{"compound": "In2GaAl3N6", "space_group": "Cm", "method": "MS2", "calculated minimum vertical band gap [eV]": 1.647}
{"compound": "Hg2CdSeTe2", "space_group": "Imm2", "system": "cell parameters taken from Hg2ZnSeTe2", "method": "r2SCAN meta-GGA", "remark": "doubtful: so small a gap may close between the k-points", "calculated bandgap [eV]": 0.02}
{"compound": "magnesium monoxide", "space_group": "P42/mnm", "system": "ε_[001] = +1%, uniaxial", "method": "DFT (PBEsol)", "hole effective mass m_h* harmonically averaged over directions [m₀]": 1.944, "energy relative to the unstrained structure [meV atom⁻¹]": 0.437, "uniaxial tensile stress (negative in compression) [GPa]": 1.162}
{"compound": "VNbO4", "space_group": "Cmmm", "system": "under biaxial strain of +0.5% in the (001) plane", "method": "DFT (PBEsol)", "density of states within about 0.2 eV of the Fermi energy [states/eV per atom]": 0.535, "spin polarisation near the Fermi level [%]": 82.23, "maximum spin magnetic moment on a single atom [μB]": 1.477, "energy relative to the unstrained structure [meV atom⁻¹]": 0.537, "average in-plane normal stress (+ tensile, − compressive) [GPa]": 1.868}
{"compound": "W2SSe3", "system": "sheet", "method": "MACE-MPA-0 (machine-learned potential)", "E_form [eV per atom]": -0.64}
{"compound": "GeBi2S2Te2", "system": "2D sheet, uniaxial strain of +3.2% in the sheet plane, transverse to the shortest primitive vector, no Poisson relaxation", "method": "DFT (PBE)", "energy relative to the unstrained structure [meV atom⁻¹]": 4.658, "2D uniaxial stress σ (positive in tension) [N/m]": 2.176}
{"compound": "diiron trioxide", "space_group": "R-3c", "system": "under uniaxial strain of +1.5% in the [1-100] direction, other dimensions fixed", "experimental value": "unstrained Fe2O3 (R-3c): ordered moment 4.6 μB (for Fe)", "method": "DFT (PBE)", "density of states within about 0.2 eV of the Fermi energy [states/eV per atom]": 0.765, "spin polarisation near the Fermi level [%]": -97.68, "maximum spin magnetic moment on a single atom [μB]": 0.868, "energy relative to the unstrained structure [meV atom⁻¹]": 1.544, "uniaxial tensile stress (negative in compression) [GPa]": 4.408}
{"compound": "ScGa3O6", "space_group": "Cm", "method": "GFN1-xTB (tight binding)", "atomic volume [A^3/atom]": 10.8}